BeHg3TeS3 [Amm2]; PBEsol0; calculated direct band gap 1.385 eV; median of the optical transition energies 5.513 eV
Zn4SiGeO8 [C2/m]; mBJ; calculated direct band gap 3.628 eV
C3H5N3O8 [Cmc2_1], under biaxial strain of -1.5% in the (001) plane; r2SCAN+rVV10; calculated direct band gap 4.075 eV
Bi3SbTe6 [R-3m], P = 6 GPa; MVS; calculated direct band gap 0.334 eV
InN, [1-100]–[11-20] shear strain: +1.12%; r2SCAN+D4 (remark: doubtful: the gap is so narrow that the bands may be crossed or inverted); calculated direct band gap 0.064 eV [experimental value: unstrained InN (wurtzite, P63mc): band gap 0.69 eV (298 K)]
alpha-V2O5 [Pmmn]; DD-RSH-CAM; calculated direct band gap 4.614 eV [experimental value: smallest direct gap 2.3 eV (powder, diffuse reflectance)]
KYIn2I6 [R3]; AM05; calculated direct band gap 2.619 eV
Cd5Hg2STe6 [Cm], under biaxial strain of -2.4% in the (001) plane; HSE06 hybrid DFT; calculated direct band gap 0.961 eV; energy relative to the unstrained structure 6.783 meV atom⁻¹; average in-plane stress (tensile positive) -1.365 GPa
GaAl2P3 [Cc], +2% uniaxial strain along [100], other dimensions held; r2SCAN meta-GGA; calculated direct band gap 2.302 eV
Li4Sr4Bi3Sb [I4mm]; HSE06 hybrid DFT; calculated direct band gap 1.197 eV; directionally averaged hole effective mass (harmonic mean) 0.211 m_0
Ba2SrTi3O9 [Cm]; r2SCAN meta-GGA; calculated direct band gap 2.782 eV
CaZnCdTeO6 [R3]; DFT-LDA; calculated direct band gap 2.069 eV
C30H36Br2N2O4 [P-1]; HSE06+D3; calculated direct band gap 2.694 eV
ZnAl2O4 [I4_1/amd], constrained to the ZnV2O4 lattice; DFT (PBEsol); calculated direct band gap 3.393 eV
WSe2 [P-6m2], P = 2 GPa; rev-vdW-DF2; calculated direct band gap 1.652 eV [experimental value: WSe2 (P63/mmc) at ambient pressure: smallest direct gap 1.62 eV (300 K, piezoreflectance)]
SrAg2SeTe [P3m1], under biaxial strain of -3% in the (10-10) plane; rev-vdW-DF2; calculated direct band gap 0.165 eV
MgZnSSe [Pm], -0.8% biaxial strain in the (001) plane; evGW0@r2SCAN; calculated direct band gap 3.804 eV
NaBeAs [P6_3/mmc]; HSE06 hybrid DFT; calculated direct band gap 2.189 eV
PbHfO3 [P63/mmc]; HSE06 hybrid DFT; calculated direct band gap 4.149 eV [experimental value: PbHfO3 (perovskite, Pbam): band gap 3.4 eV (optical measurement)]
InGaO3 [P61], -3% uniaxial strain along [0001], other dimensions held; HSEsol; calculated direct band gap 3.602 eV [experimental value: unstrained InGaO3 (β-Ga2O3 type, C2/m): band gap 3.3 eV (approximate)]
LiHg2TlSe4 [I-42m], constrained to the LiHg2TlS4 lattice; HSE06 hybrid DFT; calculated direct band gap 1.067 eV
C10H8I2N2Pt [C2/c], P = 6 GPa; HSE03; calculated direct band gap 1.939 eV
SiSn [P3m1], under biaxial strain of -2.25% in the (0001) plane; B1WC; calculated direct band gap 1.520 eV
SnSiGeO6 [P1], under biaxial strain of +2.4% in the (010) plane; GLLB-SC; calculated direct band gap 6.040 eV